Computed values

* trigonal ZnSnAs2 (P3m1, trigonal): PBE formation energy -0.14 eV atom⁻¹; vs experimental value: ZnSnAs2 (I-42d): formation enthalpy -58.6 kJ/mol
* TiSi, (100) slab, approx. thickness 10 Å, C instead of the outermost Si: PW91 DOS within ~0.2 eV of E_F 0.521 states/eV per atom
* tetragonal CaSeO4(001) surface (I4_1/a, tetragonal), thickness t = 8.7 Å: PBE CBM depth below vacuum 4.65 eV
* orthorhombic ordered ZnSe0.2Te0.8 (Imm2, orthorhombic): PET-OMat-S (machine-learned potential) formation energy -0.51 eV atom⁻¹
* rock-salt ZnO(001) surface, thickness t = 6.4 Å: HSE06@PBE computed bandgap energy 2.47 eV; vs experimental value: bulk ZnO (wurtzite, P63mc): band gap 3.37 eV
* trigonal ordered AlAs0.5Sb0.5 (P3m1, trigonal): PET-MAD-S 1.6 (machine-learned potential) B_0 59 GPa
* Sc3In2GaN6 (C2/m), (010) surface, 14.4 Å film: r²SCAN surface energy per unit area 2.15 J/m²
* ordered Ba0.5Sr0.5O, (11-20) slab, around 8 Å thick, {110} surface in the parent cubic setting, substitutional Pb on the outermost Ba sites: PBE computed direct band gap 2.866 eV
* triclinic SnGeSeS3 (P1, triclinic): PBE+D3(BJ) (remark: doubtful: it includes the strain energy of another functional's geometry) formation energy -0.38 eV atom⁻¹
* Cu2O (Pn-3m): optB88-vdW mean atomic volume 13.3 Å³/atom; vs experimental value: volume 12.97 Å³/atom (diffraction)
* InP, (110) film, about 8 Å thick, with N for the outermost P: PBEsol ionization energy 4.87 eV
* monoclinic ordered Mg0.5Cd0.5I2 (C2/m, monoclinic), 2D sheet, 4-layer-thick film: rVV10 CBM depth below vacuum 4.16 eV